* tetragonal CdCaSr (P4/nmm): phonons alone in r²SCAN, at 300 K electronic mean free path ℓ at T = 300 K from r²SCAN, with any spin–orbit coupling correction included 9.3 nm, r2SCAN electron-phonon resistivity at 300 K, SOC-corrected where applicable 21.07 μΩ-cm
* β-Li2TiO3 (C2/c): DFT-r2SCAN cell volume per atom 8.8 Å3/atom; vs experiment: volume = 8.86 Å³/atom (diffraction)
* InTlS2-III (P63/mmc): r²SCAN+rVV10 cell volume per atom 23.7 Å3/atom; vs experiment: volume = 23.43 Å³/atom (diffraction)
* rhombohedral La3O3Se (R-3): DFT-r2SCAN incompressibility 84 GPa
* rhombohedral ZnLi3F6 (R3): Meep, on r²SCAN extinction ratio of the wire grid at 248 nm 0.0 dB, WGP transmittance at 248 nm 96 %
* face-centered cubic Rh: phonons alone in r²SCAN, at 300 K electronic mean free path ℓ at T = 300 K calculated with r²SCAN 7.7 nm
* Zr2Si (I4/mcm): G0W0@r²SCAN G0W0 quasiparticle lifetime of electrons 2 eV above the Fermi level 7.6 fs, inelastic mean free path (IMFP) of 2 eV electrons from G₀W₀ 3.1 nm, inelastic mean free path (IMFP) of 5 eV electrons from G₀W₀ 0.5 nm, G0W0 quasiparticle lifetime of holes 2 eV below the Fermi level 4.1 fs, G0W0 hole inelastic mean free path at 2 eV 1.4 nm
* tetragonal ordered Mg0.5Hg0.5Te (I-42d), temperature: 300: DFT-HSE06 lattice thermal conductivity along the most conductive direction at 300 K from the Boltzmann transport equation with HSE06 1.20 W/(m·K), average isotopically pure lattice thermal conductivity at 300 K (BTE, HSE06) 1.20 W/(m·K), τ_4ph⁻¹/τ_tot⁻¹ for heat-carrying phonons at T = 300 K (HSE06, Boltzmann equation) 25.5 %, phonon mean free path at 50% cumulative lattice thermal conductivity at 300 K (BTE, HSE06) 95.4 nm, lattice thermal conductivity along the a axis at 300 K from the Boltzmann transport equation with HSE06 1.19 W/(m·K), lattice thermal conductivity along the b axis at 300 K from the Boltzmann transport equation with HSE06 1.19 W/(m·K)
* monoclinic GeNb2O6 (Cc): r²SCAN+rVV10 cell volume per atom 12.6 Å3/atom
* tetragonal Ti6C2N (P42/mnm), (210) surface: DFT-r2SCAN specific surface energy 2.42 J/m2
* orthorhombic ZnCs2I4 (Pnma): DFT-r2SCAN incompressibility 9 GPa
* trigonal Ga2Mg2Se2S3 (P-3m1): DFT-r2SCAN incompressibility 31 GPa